First-principles data

Calculations on BaIn2Ge2 in #164 with DFT (r2SCAN) yield a formation energy of -0.4 eV/atom.
Calculations on the (110) facet of chalcopyrite ZnSiP2 in #122 with DFT (r2SCAN) yield an ionization energy of 5.8 eV.
With the Wannier-Mott model (on r2SCAN's masses and permittivity), we obtain for InNbO4 in #13 a binding energy of the exciton by the Wannier-Mott model of 0.501 eV and a radius of the exciton by the Wannier-Mott model of 3.0 Å.
Calculations on Ti2CAs in #194 (treated as non-magnetic) with DFT (r2SCAN) yield a formation energy of -1.0 eV/atom.
Calculations on Cu2HgGeSe2S2 in #5 with hybrid DFT (HSE06) yield a computed band gap of 0.8 eV.
Calculations on the (130) facet of Sc2Ni2Sn in #65 (treated as non-magnetic) with DFT (r2SCAN) yield a surface energy of 1.5 J/m2.
Calculations on Y5Co5Ga in Cmcm with DFT (r2SCAN) yield a formation energy of -0.2 eV/atom.
Calculations on Hf4CuSi4 in #12 with derived from the RPA on the volume (on r2SCAN's orbitals) yield a density by the RPA of 10.08 g/cm³.
Calculations on Mn7F16 in #148 with r2SCAN+U yield a largest atomic moment of 4.16 μB, a magnetisation of 0.00 T and a lead of parallel spins over the best other order of -3 meV per magnetic atom.
With r2SCAN+rVV10, we obtain for Ba2GaSbS5 in #62 a density of 4.31 g/cm³, an energy above competing phases of -23 meV/atom and a cohesive energy of 4.38 eV/atom.
Calculations on the (111) facet of LiCuTe in #216 with DFT (r2SCAN) (remark: may be polar) yield a surface energy of 0.6 J/m2.
With DFT-PBEsol, we obtain for Ni2ZnGe in #225 a net magnetic moment of 0.0 μB/atom.
Calculations on the (20-21) facet of Mn3Ir in #194 with DFT (r2SCAN) yield a surface energy of 1.9 J/m2.
With DFT (r2SCAN), we obtain for SrTeO4 in #60 an electronic permittivity by r2SCAN of 3.11.
With DFT (r2SCAN), we obtain for the (01-12) facet of Sr3ZnNb2O9 in #164 a surface energy of 1.0 J/m2.
Calculations on Mn3Co20B6 in #225 with DFT (r2SCAN) yield a net magnetic moment of 1.3 μB/atom. Measurements on Mn3Co20B6 (alloy, Fm-3m) find a saturation moment per atom of 0.6931 μB (6 K, SQUID magnetometry).